Computed values

| compound | symmetry | case | theory | remark | result | expt. |
|---|---|---|---|---|---|---|
| CuInC2O6 | R-3 | - | HSE06 | - | calculated E_g 2.12 eV | - |
| lead selenite (PbSeO3) | - | 2D sheet, biaxial strain ε_∥ = -0.75% | GGA-PBEsol | - | CBM effective mass 1.11 m_e | - |
| kotulskite (palladium monotelluride) | P63/mmc | - | vdW-DF-cx | - | volume 21.2 Å^3/atom | volume 21.17 Å³/atom (diffraction) |
| MgCd2SSe2 | Imm2 | - | HSE03 | - | calculated E_g 1.97 eV | - |
| Pb2CGe | P3m1 | - | GGA-PBEsol | - | volume 21.9 Å^3/atom | - |
| Ti-Rh compound TiRh | P-6m2 | - | LAK | doubtful: it relaxed to a cell whose proportions differ from the given one's by over 8% | formation energy per atom -0.46 eV/atom | TiRh (phase not stated): formation enthalpy -143 kJ/mol (calorimetry at 1400 K, high-temperature mixing calorimetry) |
| rock-salt TiN | Fm-3m | +2% uniaxial strain along [001], other dimensions held | PBE+D3(BJ)-ATM | without LO-TO splitting | maximum zone-center phonon frequency (no LO-TO splitting) 528 cm-1 | - |
| Cu-Co-Ni compound Cu3Co2Ni | P4/mmm | - | EAM (force field) | - | softest optical mode frequency at q = 0 (negative if unstable) 97.42 cm-1 | - |